Computed values

formula & space group & system & lab value & method & remark & result \\
\hline
MoWSSe$_{3}$ & P3m1 & V$_{\mathrm{S}}^{0}$, 24-atom cell, from the pure elements & - & DFT-LDA & doubtful: it includes the strain energy of another functional's geometry & defect formation energy 4.2 eV \\
pyrite-type RhTe$_{2}$ & - & P$_{\mathrm{Te}}$, 1 in 16 & - & DFT-LDA & - & density of states within about 0.4 eV of the Fermi energy 0.593 states/eV per atom \\
La$_{2}$PI$_{2}$ & P$\bar{3}$m1 & 2D form, 1 layer & - & PBE+D3(BJ) & - & calculated energy band gap 0.0 eV \\
rock-salt HfC (0 0 1) & - & 11.6 Å film & HfC (phase not stated): mean surface energy 1.825 J/m² (1773 K, multiphase equilibrium) & SevenNet-0 (machine-learned potential) & - & surface energy 1.7 J m-2 \\
VTi$_{4}$CN$_{4}$ (0 0 1) & Immm & 7.4 Å film & - & r2SCAN meta-GGA & - & work function φ 3.2 eV \\
SnSSe & P3m1 & 2D form, 3 layers & - & PBE+D3(BJ) & doubtful & VBM depth below vacuum 5.9 eV \\
indium aluminum sulfide (InAlS$_{3}$) & R3c & (11$\bar{2}$0) surface, 6.4 Å film & - & DFT (PBEsol) & - & calculated direct gap E$_{g}$,dir 1.169 eV \\
In5As2Sb3 & R3m & (11-20) surface, 9.0 Å film & - & r2SCAN meta-GGA & - & VBM depth below vacuum 4.9 eV \\
CdZnNCl & R3m & (11-20) surface, 3.5 Å film & - & DFT (PBEsol) & - & EA 4.0 eV \\
hexagonal La2O3 & P-3m1 & (0001) surface, 12.1 Å film & - & DFT (PBE) & - & VBM depth below vacuum 5.5 eV \\
Cd$_{2}$PCl & P3m1 & - & - & optB88-vdW & doubtful: it includes the strain energy of another functional's geometry & formation energy per atom -0.4 eV atom⁻¹ \\
Ti$_{2}$FeP$_{2}$Cl$_{2}$ (0 1 0) & Cm & 8.2 Å film & - & DFT (PBE) & doubtful & EA 4.4 eV \\
PbSb2Te4 & - & In substituting for Pb in a sheet, 1 in 4 & - & DFT (PBEsol) & - & substitution energy 0.4 eV \\
ordered InP$_{0.5}$As$_{0.5}$ (11$\bar{2}$0) & R3m & 6.4 Å film & - & HSE06 hybrid DFT & - & calculated direct gap E$_{g}$,dir 1.498 eV \\
La2NiSi3 & P-6m2 & neutral Ni vacancy, 24-atom cell & - & DFT-LDA & - & density of states within about 0.4 eV of the Fermi energy 0.596 states/eV per atom \\
PdSeS (0 1 0) & P2$_{1}$/c & 11.5 Å film & - & DFT (PBE) & doubtful: it includes the strain energy of another functional's geometry & surface energy 0.5 J m-2 \\
vanadium tantalum niobium carbide (VTaNbC$_{3}$) & P3m1 & v$_{\mathrm{V}}^{0}$, 24-atom cell & - & DFT-LDA & - & average outward displacement of the defect's nearest neighbors 0.045 Å; maximum change in position of a host atom 0.099 Å \\
Fe$_{3}$Co$_{2}$ intermetallic & R$\bar{3}$m & (0001) surface, 4.1 Å film & - & DFT (PBE) & - & net magnetization 2.4 μB per atom \\
CoNiIn$_{2}$ intermetallic & P4/mmm & Al$_{\mathrm{Ni}}$, 25% Al & - & DFT (PBE) & - & density of states within about 0.4 eV of the Fermi energy 0.553 states/eV per atom; spin polarisation in the vicinity of the Fermi level -24.66 %; total spin magnetic moment of the cell 2.436 Bohr magnetons; largest local spin magnetic moment μ$_{spin}$ 0.728 Bohr magnetons \\
CoPtAl$_{2}$ intermetallic & P4/mmm & (1 1 0) surface, 4.2 Å film & - & r2SCAN meta-GGA & doubtful: it includes the strain energy of another functional's geometry & surface energy 1.7 J m-2 \\
barium nitride (Ba$_{2}$N) & R$\bar{3}$m & (11$\bar{2}$0) surface, 10.1 Å film & bulk Ba2N (R-3m): band gap 0 eV (metallic, no gap) & DFT (PBE) & - & calculated energy band gap 0.0 eV \\
AlGa$_{2}$As$_{2}$Sb (0 1 0) & Cm & 6.3 Å film & - & DFT (PBE) & - & EA 4.7 eV \\
Sr3P4 & Fdd2 & (010) surface, 4.3 Å film & - & DFT (PBE) & - & EA 1.9 eV \\
InSbSeTe$_{2}$ & R3m & - & - & LAK & - & effective mass of electrons 0.23 m₀ \\